Q: What does hybrid DFT (HSE06) give for PtP2 [C2/c]?
A: The calculated VBM–CBM gap is 0.62 eV.

Q: What does DFT-PBEsol give for MgPdF6 [Fm-3m]?
A: The lowest optical-branch frequency at the BZ center (negative for an imaginary mode) is -90.60 cm-1, the average electronic part of the relative permittivity is 2.526, the n_avg (long-wavelength limit, mean over directions) is 1.589 and the birefringence (n_e − n_o) is 0.000.

Task: estimate the BEEF-vdW result for VAu4 [I4/m] (remark: not the ground state).
Answer: magnetization M 0.48 μB/atom
Measurements on it find a saturation moment per atom of 0.2 μB (approximate, one of several experimental values).

Task: estimate the DFT-PBEsol result for LaRhAs [I41md] (-0.75% biaxial strain parallel to (001)).
Answer: electronic density of states near the Fermi level (within about 0.2 eV) 0.549 states/eV per atom, E_strain 0.811 meV per atom and average in-plane stress (tensile positive) -0.819 GPa

Task: estimate the PBEsol+DMFT result for ilmenite-type lithium niobate (-1% biaxial strain parallel to (11-20)).
Answer: long-time d-shell moment in the paramagnet (maximum over sites) 0.000 μ_B and max. d-shell μ_inst 1.366 μ_B

Q: What does DFT (r2SCAN) give for LaPdSn [P-62m] (+4.5% uniaxial strain along [11-20])?
A: The mean lateral strain ε_lat is -1.265 %.

Task: estimate the PET-OMAD-S+D3(BJ) (machine-learned potential) result for InGa5BAs7 [R3m] (+1.5% strain applied along the [0001] axis).
Answer: lowest optical-branch frequency at the BZ center (negative for an imaginary mode) 28.20 cm-1

Q: What does DFT (LDA) give for YAuO2 [R-3m]?
A: The lowest optical-branch frequency at the BZ center (negative for an imaginary mode) is 93.88 cm-1.

Task: estimate the TM result for VRh [Cmmm] (+1.5% biaxial strain parallel to (100)).
Answer: calculated VBM–CBM gap 0.00 eV

Q: What does rVV10 give for ordered GeS0.5Se1.5 [Pm]?
A: The compression modulus is 37 GPa.

Q: What does TASK give for InGaAs2 [P3m1]?
A: The calculated minimum direct energy gap is 0.648 eV.
As measured, Ga0.5In0.5As (alloy, F-43m) has a band gap of 0.72 eV (polycrystal, 300 K, direct, n = 5e16 to 2.5e18 cm-3, photoconductivity).

Task: estimate the WC result for CaLiBi [I4/mmm] (remark: without LO-TO splitting).
Answer: highest optical phonon frequency at Γ 308 cm-1

Task: estimate the DFT-PBEsol result for zirconium(IV) nitride [R-3m] (+1.6% biaxial strain parallel to (0001)).
Answer: atomic volume 12.2 Å^3/atom
As measured, unstrained Zr3N4 (I-43d) has a volume of 10.94 Å³/atom (diffraction).

Task: estimate the DFT-PBEsol result for Pd2AgAs [Fm-3m].
Answer: electronic density of states near the Fermi level (within about 0.2 eV) 0.420 states/eV per atom, average Fermi velocity 6.497 10⁵ m/s, isotropically averaged Drude plasma energy 5.722 eV and ρ_0λ averaged over transport directions 10.42 10⁻¹⁶ Ω m²

Q: What does PET-MAD-S 1.6 (machine-learned potential) give for ScPS2 [Cm] (remark: without LO-TO splitting)?
A: The highest optical phonon frequency at Γ is 455 cm-1.

Task: estimate the DFT-PBEsol result for FeCo2Pt6Ni3 [C2/m].
Answer: compression modulus 249 GPa